First-principles data

Q: What does DFT (r2SCAN) give for the (101̄0) facet of CoPd (P3̄m1) (slab thickness = 4.6 Å)?
A: The calculated band gap E_g is 0.00 eV.
As measured, bulk Pd0.5Co0.5 (alloy) has a band gap of 0 eV (metallic, no gap).

Task: estimate the PBEsol+DMFT result for the (100) facet of Ni₆SnSe₂ (I4mm) (slab thickness = 3.6 Å).
Answer: calculated band gap E_g 0.00 eV

Task: estimate the hybrid DFT (HSE06) result for Ga2Al3PAs4 (Imm2).
Answer: calculated band gap E_g 2.06 eV

Task: estimate the DFT (LDA) result for the (100) facet of Ag₃AsS₄ (Pmn2₁) (slab thickness = 11.6 Å).
Answer: calculated band gap E_g 1.07 eV

Task: estimate the DFT (r2SCAN) result for the (010) facet of Ca₃Sc₂HfAs₆ (C2/m) (slab thickness = 11.8 Å).
Answer: calculated band gap E_g 0.68 eV

Q: What does DFT (r2SCAN) give for Pd₈Zn₃P₂ (Cmmm)?
A: The calculated band gap E_g is 0.00 eV.

Task: estimate the hybrid DFT (HSE06) result for the (110) facet of BaMgH₄ (Cmcm) (slab thickness = 7.9 Å).
Answer: calculated band gap E_g 3.12 eV

Task: estimate the vdW-DF-C09 result for the (001) facet of Ti₂Te (C2/m) (slab thickness = 9.4 Å).
Answer: calculated band gap E_g 0.00 eV

Task: estimate the hybrid DFT (HSE06) result for KTlCl₄ (I4₁/a).
Answer: calculated band gap E_g 3.87 eV

Task: estimate the hybrid DFT (HSE06) result for a (001)-cut slab of LaCoGe₂ (~8 Å thick).
Answer: calculated band gap E_g 0.00 eV

Task: estimate the DFT (r2SCAN) result for CsSnF3 (Pnma) (remark: doubtful: this method may have relaxed the cell to another structure than the given one).
Answer: calculated band gap E_g 4.03 eV

Task: estimate the DFT (PBEsol) result for the (001) facet of Cr₂Al₃ (P4₁32) (slab thickness = 12.9 Å) (remark: doubtful).
Answer: calculated band gap E_g 0.00 eV

Task: estimate the HSEsol result for the (110) facet of chalcopyrite ZnGeN₂ (slab thickness = 6.4 Å).
Answer: calculated band gap E_g 2.63 eV
Experiment gives bulk ZnGeN2 (Pna21) a band gap of 3.2 eV (powder, diffuse reflectance at room temperature).

Q: What does TASK give for the (11-20) surface of GaSiO3 (P-31m) (7.0 Å film)?
A: The calculated band gap E_g is 4.88 eV.

Task: estimate the HSEsol result for the (10-10) surface of WTi2O6 (P-31m) (4.3 Å film).
Answer: calculated band gap E_g 0.00 eV

Task: estimate the DFT (r2SCAN) result for the (001) facet of ordered Ba₀.₇₅Sr₀.₂₅ (Cmcm) (slab thickness = 3.4 Å).
Answer: calculated band gap E_g 0.00 eV

Task: estimate the DFT (PBEsol) result for HfGe6C7 (Imm2).
Answer: calculated band gap E_g 1.27 eV

Task: estimate the DFT (PBEsol) result for perovskite YGaO3 (Pnma).
Answer: calculated band gap E_g 4.01 eV

Task: estimate the DFT (PBEsol) result for Hf₅NbC₃ (P31m).
Answer: calculated band gap E_g 0.00 eV

Task: estimate the DFT (LDA) result for NbO₂ (Pnma).
Answer: calculated band gap E_g 0.00 eV
Measurements on NbO2 (I41/a) find a band gap of 0.88 eV.

Q: What does HISS give for the (010) facet of RaCoN₃ (C2/m) (slab thickness = 4.5 Å)?
A: The calculated band gap E_g is 1.15 eV.

Task: estimate the DFT (PBEsol) result for the (110) surface of MnCo4Pd (P2/m) (6.6 Å film).
Answer: calculated band gap E_g 0.00 eV

Q: What does BLYP+D3(BJ) give for the (112̄0) facet of RbLi₂BiCl₆ (R3̄) (slab thickness = 6.6 Å) (remark: doubtful: the cells may differ in a second way, such as a distortion that only some of them made, so their differences needn't come from the stated change)?
A: The calculated band gap E_g is 3.41 eV.

Task: estimate the hybrid DFT (HSE06) result for the (100) facet of SrRuNiSi₂ (I4̄m2) (slab thickness = 6.0 Å).
Answer: calculated band gap E_g 0.00 eV